Calculated properties

Within PET-OMAD-S+D3(BJ) (machine-learned potential), ZnCdMg2Te4 (space group Amm2) is found to have an atomic volume of 30.9 A^3/atom.
MoTi2Zn (space group P4/mmm) was studied in WC, where its atomic volume equals 15.3 A^3/atom.
NbTaSb2O10 (space group Amm2) was studied in SevenNet-0 (machine-learned potential), where its atomic volume equals 17.5 A^3/atom.
Within r²SCAN, kesterite CZTSe (at 3 GPa) is found to have an atomic volume of 22.2 A^3/atom. When Cu2ZnSnSe4 (I-42m) at ambient pressure is measured, the volume is 22.93 Å³/atom (diffraction).
Cd2SSe (space group P-4m2) (+3% biaxial strain in the (110) plane) was studied in PET-OMAD-S (machine-learned potential), where its atomic volume equals 26.7 A^3/atom.
Cs2H2FCl3 (space group Fmm2) (+1.2% uniaxial strain along [100]) was studied in GGA-PBEsol, where its atomic volume equals 27.4 A^3/atom.
Within MACE-MPA-0 (machine-learned potential), SrIrRhO6 (space group P312) is found to have an atomic volume of 14.5 A^3/atom.
Within TM, PtGe (space group P4/nmm) is found to have an atomic volume of 15.6 A^3/atom. Experiment gives PtGe (Pnma) a volume of 16.14 Å³/atom (diffraction).
Within HSE, RbK2YI6 (space group R-3) is found to have an atomic volume of 50.7 A^3/atom.
Within r²SCAN, SnAlAgS4 (space group I-4) is found to have an atomic volume of 24.2 A^3/atom.
Fe2CrCSn (space group P4/mmm) (+1.5% uniaxial strain along [001]) was studied in HSE (remark: doubtful), where its atomic volume equals 14.3 A^3/atom.
BaSr2La (space group P4/mmm) was studied in BLYP (remark: doubtful: it relaxed to a cell whose proportions differ from the given one's by over 8%), where its atomic volume equals 50.1 A^3/atom.
Within GGA-PBEsol, Al2PtW (space group P4/mmm) is found to have an atomic volume of 14.5 A^3/atom.
Within MS0, caesium selenide (space group Fm-3m) is found to have an atomic volume of 50.7 A^3/atom.
TaNi5 (space group F-43m) was studied in HSE, where its atomic volume equals 11.5 A^3/atom.
Within LDA, CdAu2SiSeS2Te (space group Cm) (remark: doubtful: it relaxed to a cell whose proportions differ from the given one's by over 8%) is found to have an atomic volume of 22.7 A^3/atom.
Within HSE, CaNiF6 (space group R-3) (+3% uniaxial strain along [1-100]) is found to have an atomic volume of 14.0 A^3/atom.
Within GGA-PBEsol, Al3Ru5 (space group P-6m2) is found to have an atomic volume of 14.0 A^3/atom.
La3CdO (space group Pm-3m) (+2% uniaxial strain along [110]) was studied in PET-MAD-S 1.6 (machine-learned potential), where its atomic volume equals 25.8 A^3/atom.
Within r²SCAN, Ga2AsSb (space group Cm) (+3% uniaxial strain along [100]) is found to have an atomic volume of 26.2 A^3/atom.
Within MACE-MPA-0 (machine-learned potential), SrEuSb2As2 (space group Pm) is found to have an atomic volume of 28.1 A^3/atom.
Ca3SeC3 (space group P-6m2) (-1.5% uniaxial strain along [0001]) was studied in rev-vdW-DF2, where its atomic volume equals 18.7 A^3/atom.
Within r²SCAN, Zn2Ge2P3Sb (space group C2) (-1.2% uniaxial strain along [010]) is found to have an atomic volume of 21.7 A^3/atom.
CoCs2S2F (space group P-3m1) was studied in LDA, where its atomic volume equals 20.6 A^3/atom.